compound	space group	system	method	result	experiment
Al2Ga2P3As	#38	-	PET-OMat-S (machine-learned potential)	volume 21.5 Å³ per atom	-
KCl (potassium chloride)	-	(110)-cut slab, thickness ≈ 8 Å, Rb substituted for the outermost K	HSE06	calculated lowest direct bandgap 5.224 eV	-
Sr4AlIn3Sn4	#156	-	HSE06	calculated band gap 0.00 eV	-
Sb2S3 (antimony trisulfide)	#166	-	PET-OMat-S+D3(BJ) (machine-learned potential)	volume 23.9 Å³ per atom	Sb2S3 (Pnma): volume = 24.36 Å³/atom (diffraction)
PdNi	#166	-	PBE	density of states N(E) averaged over approximately E_F ± 0.4 eV 1.459 states/eV per atom; spin polarization near the Fermi level -56.93 %; maximum site-projected spin moment 0.843 Bohr magnetons	-
K2BrI	#123	(1 1 0) surface, 11.9 Å thick	PBE	ionization energy 5.25 eV	-
SnSi3O8	#3	-	MACE-MPA-0 (machine-learned potential)	E_form -2.41 eV per atom	-
WNiSi	#38	Au_Ni center (next to 6 Si), Au doping level: 8.33%	PBEsol	a 7.631 Å; cell length b 4.824 Å; cell length c 8.105 Å; average distance from the impurity site to the 6 nearest atoms 2.474 Å; atomic volume change ΔΩ/Ω_0 2.036 %	-
nickeline (nickel arsenide)	#194	(11-20) surface, 11.0 Å thick	PBEsol	density of states N(E) averaged over approximately E_F ± 0.2 eV 0.635 states/eV per atom	-
MoSeTe	#164	V_Se^0 center, 24-atom supercell, +1.2% in-plane biaxial strain, (0001)-oriented in the ordered crystal's frame, pure-element reservoirs	rev-vdW-DF2	ΔE_f 3.39 eV	-
Ba2PtAuAs2	#187	-	PET-MAD-S 1.6 (machine-learned potential)	E_form -1.10 eV per atom	-
WSSe	-	Bi_Se center in a sheet, Bi doping level: 8.33%	r2SCAN	height difference Δz between the highest and lowest atoms 3.722 Å; average distance from the impurity site to the 3 nearest atoms 2.871 Å; per-atom area change ΔA/A_0 0.127 %	-